DFT results

formula  symmetry  system  observed  functional  remark  highest phonon wavenumber at q = 0 (without LO–TO splitting) [cm^-1]
NbO4Ti  Cmmm, orthorhombic  -  -  PBEsol  without LO-TO splitting  659
1T-HfSe2  -  -  -  rev-vdW-DF2  without LO-TO splitting  215
B2 MnNi  -  -  -  r2SCAN  without LO-TO splitting  263
C2N2  Pbca, orthorhombic  at 3 GPa  C2N2 (Pbca) at ambient pressure: highest zone-centre phonon 2340 cm⁻¹ (20 K, Raman spectroscopy)  r2SCAN+D3(BJ)  without LO-TO splitting  2414
Fe3Si2W  P4/mmm, tetragonal  +1.5% uniaxial strain along [100], other dimensions held  -  PBEsol  without LO-TO splitting  444
ordered MoGe0.5Si1.5  Amm2, orthorhombic  -  -  SevenNet-l3i5 (machine-learned potential)  without LO-TO splitting  441
Sr2GeO4  I4/mmm  +1% biaxial strain in the (001) plane  -  r2SCAN  without LO-TO splitting  582
Ag2CdSiSe4  I-42m  +0.5% uniaxial strain along [001]  -  B3LYP+SOC  without LO-TO splitting  392
Al5As5GaSb  P3m1, trigonal  -4.5% biaxial strain in the (0001) plane  -  PBEsol  without LO-TO splitting  390
In2O7Ti2  C2/m, monoclinic  -3% biaxial strain in the (001) plane, other dimensions held  -  HSE06  without LO-TO splitting  957
SrCuAgGeS3Se  P1  at 2 GPa  -  PBEsol  without LO-TO splitting  394
Br2Cl4Cs2Mn  I4/mmm, tetragonal  -  -  PET-OMat-S (machine-learned potential)  without LO-TO splitting  323
ClSbSe  C2/m, monoclinic  +3% biaxial strain in the (100) plane, other dimensions held  -  rVV10  without LO-TO splitting  207
AgKO4Zn3  Cm, monoclinic  -  -  r2SCAN  without LO-TO splitting  603
rhombohedral S2W  -  +2.25% shear strain between [11-20] and [0001]  S2W (P63/mmc): highest zone-centre phonon 438 cm⁻¹ (at 300 K, by infrared reflectance, on a pressed pellet)  MACE-MPA-0+D3(BJ) (machine-learned potential)  without LO-TO splitting  428
SiY2Zn  Amm2, orthorhombic  -  -  HSE06  without LO-TO splitting  282
MnO6Sr2Zr  Fm-3m, cubic  -  -  r2SCAN  not the ground state; without LO-TO splitting  833
NbTe2Ti2  I4/mmm, tetragonal  on the lattice of Hf2NbTe2  -  rVV10  without LO-TO splitting  236
Al4GaInN3P3  Cm, monoclinic  -3% uniaxial strain along [100]  -  PBEsol  without LO-TO splitting  703
AlCo3Mn2  Cmmm, orthorhombic  +2.25% biaxial strain in the (100) plane  -  r2SCAN  without LO-TO splitting  373
BeCd3S4  P-43m, cubic  -0.5% biaxial strain in the (001) plane  -  BLYP+D3(BJ)  without LO-TO splitting  487
InSbSn  P3m1, trigonal  -  -  LDA  without LO-TO splitting  124
HfSn2S6  P-31m  -  -  LDA  without LO-TO splitting  332
HgMgNaSb  F-43m, cubic  -  -  PBEsol  without LO-TO splitting  181